Computed values

RhCuAl6 (P-6m2), at 2.5 GPa / PET-MAD-S 1.6 (machine-learned potential) / volume 15 Å³ per atom
ScTlSe2 (R-3m), -1.2% uniaxial strain along [0001] / DFT-PBE / lowest optical phonon at the zone centre (negative if imaginary) 44.93 cm⁻¹
Cu8O3S (P-42m), -1% uniaxial strain parallel to [110] / MACE-MPA-0+D3(BJ) (machine-learned potential) / energy relative to the unstrained cell -0.020 meV/atom / uniaxial stress, positive in tension 0.347 GPa
B1 strontium oxide / PBE+D4 / volume 18 Å³ per atom; vs experiment: volume 17.19 Å³/atom (298 K, diffraction)
MgHg2Te3 (I-4m2) / DFT (r2SCAN) / volume 35 Å³ per atom
Al2YSc3O9 (P3m1) / DFT (r2SCAN) / formation energy -3.4 eV per atom
klockmannite copper(II) selenide, at 2.5 GPa / DFT-PBEsol / density of states within about 0.4 eV of the Fermi level 0.316 states/eV per atom
WNbSTe3, isolated sheet / DFT (LDA) (remark: doubtful) / work function 5.1 eV
LiFe6Ge3Si (R3m) / MACE-MPA-0 (machine-learned potential) / lowest optical phonon at the zone centre (negative if imaginary) 78.96 cm⁻¹
magnesium selenide (R3m) / DFT-PBE / formation energy -1.3 eV per atom; vs experiment: MgSe (Fm-3m): formation enthalpy -293 kJ/mol (powder, tabulated experimental enthalpy)
α-iron / DFT-PBE / volume 11 Å³ per atom; vs experiment: volume 11.78 Å³/atom (diffraction)
HfZrTiSe6 (P3m1) / rSCAN (remark: doubtful: the gap is so narrow that the bands may be crossed or inverted) / calculated band gap 0.1 eV
CdZnPbO4 (Pmma) / HSEsol / calculated band gap 1.0 eV
DyNbS4 (I-4m2), at 2 GPa / DFT-PBEsol / volume 22 Å³ per atom
zinc-blende indium nitride, -2.4% biaxial strain parallel to (001) / GFN1-xTB (tight binding) / energy relative to the unstrained cell 6.714 meV/atom / mean in-plane stress, positive in tension -2.596 GPa
ZrSi4C3Ge2 (R3m) / rev-vdW-DF2 / density 4.429 g/cm³ / mean distance to the nearest neighbour 2.108 Å / lattice constant a 3.072 Å / lattice constant c 52.97 Å / mean distance from the Zr site to its first shell of neighbours 2.203 Å
Pt3PdSi4 (Pm), -1.6% biaxial strain parallel to (001) / DFT-PBE / volume 15 Å³ per atom
Sn4SSeTe2 (P2/m) / MACE-MPA-0 (machine-learned potential) / shear modulus (Hill average) 20.28 GPa / Young's modulus (Hill average) 52.62 GPa
ordered Zr0.5Ti0.5Ge (P-6m2), P3m1 before relaxation / PET-OMAD-S (machine-learned potential) / energy relative to the P-6m2 structure 0.00 meV/atom
VCoSi (F-43m), +3% uniaxial strain parallel to [001] / PET-OMat-S+D3(BJ) (machine-learned potential) / volume 13 Å³ per atom; vs experiment: unstrained VCoSi (Pnma): volume 12.23 Å³/atom (293 K, diffraction)
2H-molybdenum ditelluride (P63/mmc), +1% uniaxial strain parallel to [11-20] / rev-vdW-DF2 / volume 25 Å³ per atom; vs experiment: unstrained MoTe2 (P63/mmc): volume 24.96 Å³/atom (diffraction)
Hf2SC MAX phase (P63/mmc) / DFT (LDA) / density of states within about 0.2 eV of the Fermi level 0.172 states/eV per atom
Ti3Mo2Cu5 (P3m1) / DFT-PBEsol / volume 14 Å³ per atom
InBSb2 (R3m) / DFT-PBEsol / density of states within about 0.2 eV of the Fermi level 0.229 states/eV per atom